Crystal	Symmetry	Case	Functional	Remark	Result	experimental value
IrRh2	-	(001) slab, ~11 Å thick, outermost Ir replaced by Pt	LDA	-	calculated bandgap energy 0.0 eV	-
YWN3	Pm, #6	phosphorus on the nitrogen site (site 2 of 3), substitution level 1/21	SevenNet-0 (machine-learned potential)	doubtful	substitutional energy 1.7 eV	-
Rh14SiGe	Fmm2	-	PBEsol	-	formation enthalpy -0.1 eV atom⁻¹	-
ordered ZnS0.625Se0.25Te0.125	P3m1, #156	-	sX-LDA	-	calculated width of the largest electronic gap close to EF 0.870 eV; calculated E_LUMO − E_HOMO 0.870 eV	-
In5GaAsSb5	P3m1, #156	tellurium on the arsenic site, substitution level 1/4	r2SCAN	doubtful	substitutional energy 0.1 eV	-
As2O3	P2_1, #4	-	rVV10	-	formation enthalpy -1.3 eV atom⁻¹	As2O3 (phase not stated): formation enthalpy = -154.1 kcal/mol (298 K)
NbPt2(110) slab	I4/mmm, #139	film thickness 4.8 Å	TASK	-	E_vac − EF 4.3 eV	-
UOSe	P4/nmm	-	PBEsol	doubtful	density of electronic states g(E) within roughly 0.4 eV on either side of the Fermi level 1.735 states/eV per atom; spin polarisation near the Fermi level 92.62 %	-
low-pressure Mg3BN3	-	gold on the boron site, substitution level 1/6	HSE06	doubtful: it includes the strain energy of another functional's geometry	substitutional energy 6.0 eV	-
CoCu5Al4	C2/m	(010) surface, 7.9 Å film	BEEF-vdW	-	density of electronic states g(E) within roughly 0.2 eV on either side of the Fermi level 0.519 states/eV per atom; maximum local spin moment 1.521 μB	-
ordered In0.5Ga0.5S0.5Te0.5	P-3m1, #164	2D sheet, 3 monolayers	OFR2	doubtful	CBM depth below vacuum 4.9 eV	-
V2FeGa(110) slab	Ama2, #40	film thickness 3.7 Å	PBEsol	-	density of electronic states g(E) within roughly 0.2 eV on either side of the Fermi level 1.026 states/eV per atom	-
Ba2ZnSb2	Cmc2_1, #36	-	HSE06	-	calculated bandgap energy 0.8 eV	-
Cr8Ru5	R-3m, #166	-	mBEEF	doubtful: it includes the strain energy of another functional's geometry	formation enthalpy 0.3 eV atom⁻¹	-
FeCo5Ga6	Immm	(001) surface, 18.1 Å film	PBEsol	-	surface energy σ 1.9 J/m2	-
NaHF2(001) slab	Pnnm, #58	film thickness 5.2 Å	r2SCAN	-	ionisation energy 8.2 eV	-
LaPd4Sn2	P42/mnm	(001) surface, 8.5 Å film	MACE-MPA-0 (machine-learned potential)	-	surface energy σ 1.1 J/m2	-
Ni4Cu3In3	P-3m1, #164	zinc on the copper site (6-fold site), substitution level 1/9	BLYP	-	density of electronic states g(E) within roughly 0.4 eV on either side of the Fermi level 0.562 states/eV per atom	-
V3N2	R-3c, #167	neutral nitrogen monovacancy, calculated in a cell of 40 atoms	HSE06	-	density of electronic states g(E) within roughly 0.4 eV on either side of the Fermi level 0.424 states/eV per atom	-
Ge2BiInTe5	P3m1, #156	zinc on the indium site, substitution level 1/4	r²SCAN+rVV10	-	density of electronic states g(E) within roughly 0.4 eV on either side of the Fermi level 0.189 states/eV per atom	-
V2CrS4Se2	P3m1	Br substituting for Se (site 2 of 2), 1 in 8	rev-vdW-DF2	doubtful: the moment doesn't fit the electron count, so bands are partly filled on this k-mesh	net μ_spin per cell 6.689 μB; maximum local spin moment 0.754 μB	-
Ba2NiP(11-20) slab	R3m, #160	film thickness 4.1 Å	mBEEF	-	calculated bandgap energy 0.0 eV	-
Bi2Se2Te(100) slab	Immm, #71	film thickness 12.7 Å	r2SCAN	-	average nearest-neighbour interatomic distance 2.728 Å; z_max − z_min of the slab's atomic positions 11.50 Å; min. internuclear distance 2.639 Å	-
ordered Ba0.5Sr0.5MgSi	P4mm, #99	antimony on the silicon site (site 2 of 2), substitution level 1/16	TM	doubtful: it includes the strain energy of another functional's geometry	substitutional energy -1.0 eV	-
YbCuSb2(101) slab	P4/nmm, #129	film thickness 11.7 Å	HSE06	-	E_vac − EF 4.8 eV	-
SrPd5Bi2	-	(001) slab, approximately 12 Å thick, indexed in the ordered unit cell, with Pb on the outermost Bi sites	PBEsol	-	calculated bandgap energy 0.0 eV	-
Ca2NiC2	P-3m1	(010) surface, 4.4 Å film	PBEsol	-	surface energy σ 0.7 J/m2	-
CaMgAl(10-10) slab	P-62m, #189	film thickness 13.5 Å	WC	doubtful	density of electronic states g(E) within roughly 0.2 eV on either side of the Fermi level 0.612 states/eV per atom	-
Y8GeP3Te4	R-3m, #166	iodine on the tellurium site (site 1 of 2), substitution level 1/8	r2SCAN	-	length of lattice vector a 8.305 Å; c-axis length 21.27 Å; ⟨d⟩ from the doped site to its 6 NNs 3.217 Å; change in cell volume per atom 0.358 %	-
Ti2Nb2MoNi	P4mm, #99	-	r²SCAN+rVV10	-	density of electronic states g(E) within roughly 0.4 eV on either side of the Fermi level 1.016 states/eV per atom; ΔH_mix relative to Ti4MoNi (P4/mmm) and Nb4MoNi (P4/mmm) -22.30 meV/atom	-
GdSF	P4/nmm, #129	-	PBEsol	-	length of lattice vector a 3.791 Å; c-axis length 6.809 Å	a = 3.834, c = 6.852 Å (single crystal, 293 K, single-crystal X-ray diffraction)
MoIr(101) slab	P4/mmm, #123	film thickness 8.9 Å	HSE06	-	density of electronic states g(E) within roughly 0.2 eV on either side of the Fermi level 0.622 states/eV per atom	-